Simulation summary

## zinc-blende indium(III) arsenide, -2% biaxial strain in the (001) plane
GFN1-xTB (tight binding) results
lowest q = 0 optical phonon frequency ν_opt (minus sign if imaginary): 231.2 cm⁻¹

## niobium phosphide (NbP) in P63/mmc, no. 194
MACE-MPA-0 (machine-learned potential) results
volume: 16 Å^3/atom

## ScNb2 in P63/mmc, no. 194
GGA-PBE results
mean density of states in a window of roughly ±0.2 eV centred on EF: 1.156 states/eV per atom

## Mn2CoNiP2 in Pmn21, no. 31, +4.5% biaxial strain in the (001) plane, other dimensions held
MACE-MPA-0 (machine-learned potential) results
total energy per atom referenced to zero strain: 38.21 meV per atom
mean in-plane stress σ∥ (positive = tensile): 10.67 GPa

## PdPt2Te3 in Cmc21
revPBE results
mean density of states in a window of roughly ±0.4 eV centred on EF: 0.549 states/eV per atom

## fluorite-type Al2Cu, -2% biaxial strain in the (001) plane
GGA-PBEsol results
remark: doubtful
mean in-plane stress σ∥ (positive = tensile): -3.937 GPa

## ordered In0.5Al0.5Sb in P-4m2, no. 115, at 2 GPa
r²SCAN results
calculated bandgap: 1.1 eV

## TiNb3Ru8Al4 in R-3m, no. 166, +2.4% biaxial strain in the (0001) plane
GGA-PBE results
mean density of states in a window of roughly ±0.4 eV centred on EF: 0.281 states/eV per atom
total energy per atom referenced to zero strain: 19.77 meV per atom
mean in-plane stress σ∥ (positive = tensile): 8.696 GPa

## ordered InP0.6As0.4 in R3m, no. 160, +1.5% uniaxial strain along [0001], other dimensions held
GGA-PBEsol results
total energy per atom referenced to zero strain: 2.036 meV per atom
uniaxial stress σ (positive in tension): 1.671 GPa

## CaF2 in Fm-3m
PET-OMat-S (machine-learned potential) results
volume: 14 Å^3/atom
experimental value: volume = 13.59 Å³/atom (298 K, diffraction)

## CdIn2Se2Te2 in C2
GGA-PBE results
lattice parameter along the a axis: 8.653 angstrom
lattice constant b: 12.13 angstrom
cell length c: 6.194 angstrom
density ρ: 5.334 g/cc
mean nearest-neighbor separation: 2.708 angstrom
conventional unit-cell parameter β: 133.7 deg

## ordered Zr0.5Ti0.5O2 in I41/amd, no. 141, +0.5% biaxial strain in the (100) plane
LDA results
CBM effective mass: 1.21 m_e

## Na2HfWO6 in C2, no. 5
PET-OMat-S (machine-learned potential) results
Voigt–Reuss–Hill shear modulus: 28.78 GPa
Hill-averaged Young's modulus: 75.47 GPa
Poisson's ratio (Hill): 0.311
longitudinal acoustic velocity (polycrystalline average): 4.214 km s⁻¹
transverse wave speed cT in a polycrystalline solid: 2.206 km s⁻¹
Debye temperature ΘD from the average sound velocity: 303.6 K

## CdZnS2 in P-4m2, -3% uniaxial strain along [100]
Stillinger-Weber (force field) results
total energy per atom referenced to zero strain: 6.620 meV per atom
uniaxial stress σ (positive in tension): -2.986 GPa

## MgSnGe2Sb4 in Cm, no. 8, +1.5% uniaxial strain along [010]
LDA results
remark: doubtful
total energy per atom referenced to zero strain: 1.915 meV per atom

## InGaO3 in R-3, +0.5% biaxial strain in the (0001) plane
CHGNet 0.3.0 (machine-learned potential) results
volume: 12 Å^3/atom
experimental value: unstrained InGaO3 (P63/mmc): volume = 11.42 Å³/atom (diffraction)

## Fe in Fm-3m, +4.5% biaxial strain in the (110) plane
r²SCAN results
mean density of states in a window of roughly ±0.2 eV centred on EF: 0.781 states/eV per atom
Fermi velocity averaged over the Fermi surface: 4.306 10⁵ m/s
spin polarisation near the Fermi level: -67.28 %
largest local magnetic moment (spin contribution): 2.707 μB
experimental value: unstrained Fe (γ (fcc)): ordered moment = 0.7 μB (for Fe, precipitates in fcc copper, 1.5-4.6 K, neutron diffraction)

## BaAlSiH in P3m1, no. 156, +2% biaxial strain in the (10-10) plane
GW (G0W0 from PBE) results
remark: doubtful: the step to a band edge, which was taken from another method's bands, may not hold here
calculated bandgap: 1.0 eV

## nickel thiophosphate (NiPS3) in C2/m, no. 12, +0.5% biaxial strain in the (001) plane
rev-vdW-DF2 results
hole effective mass mh* harmonically averaged over directions: 0.772 m_e
largest local magnetic moment (spin contribution): 1.042 μB
total energy per atom referenced to zero strain: 0.420 meV per atom
mean in-plane stress σ∥ (positive = tensile): 0.884 GPa
experimental value: unstrained NiPS3 (C2/m): ordered moment = 1.05 μB (for Ni, by neutron diffraction)

## Ba2NiCl4I2 in I4/mmm
GGA-PBEsol results
formation energy: -1.7 eV per atom

## BaCaHf2O6 in P4/mmm, no. 123
GGA-PBE results
volume: 14 Å^3/atom

## Co2Si-type dinickel germanide, -0.75% biaxial strain in the (010) plane
GGA-PBE results
longest Ni bond length in the first coordination shell: 2.785 angstrom
strain perpendicular to the (010) plane: 0.787 %

## Li3NbS4 in P-43m
r²SCAN results
volume: 28 Å^3/atom

## CdMg3S3Te in P3m1, no. 156, +2% biaxial strain in the (0001) plane
r²SCAN results
lattice parameter along the a axis: 4.270 angstrom
cell length c: 13.35 angstrom
density ρ: 3.223 g/cc
mean nearest-neighbor separation: 2.517 angstrom
shortest S nearest-neighbour distance: 2.445 angstrom
longest S bond length in the first coordination shell: 2.577 angstrom

## WC-type niobium mononitride, -0.75% biaxial strain in the (11-20) plane
r²SCAN results
mean density of states in a window of roughly ±0.2 eV centred on EF: 0.081 states/eV per atom

## Y3Si6N11 in P4bm, no. 100, -2% uniaxial strain along [001]
GGA-PBE results
calculated bandgap: 3.0 eV

## Co2Ru3Si10 in I4/mmm, no. 139
GGA-PBEsol results
calculated bandgap: 0.0 eV

## AlMoCo6 in P-6m2, no. 187, +1.6% biaxial strain in the (11-20) plane
LDA results
mean density of states in a window of roughly ±0.2 eV centred on EF: 1.359 states/eV per atom
spin polarisation near the Fermi level: -44.76 %
largest local magnetic moment (spin contribution): 0.946 μB

## Ga4PAs3 in Pm, at 2 GPa
GFN1-xTB (tight binding) results
volume: 23 Å^3/atom

## LiCaMg2 in P4/mmm, no. 123, +3.6% biaxial strain in the (001) plane, other dimensions held
PBE+D3(BJ) results
mean density of states in a window of roughly ±0.2 eV centred on EF: 0.558 states/eV per atom
mean in-plane stress σ∥ (positive = tensile): 1.908 GPa

## ordered Cd0.5Hg0.5S in Cm, no. 8, +1% uniaxial strain along [100], other dimensions held
GLLB-SC results
hole effective mass mh* harmonically averaged over directions: 0.258 m_e

## GaAl2N3 in Cm
GGA-PBEsol results
formation energy: -1.2 eV per atom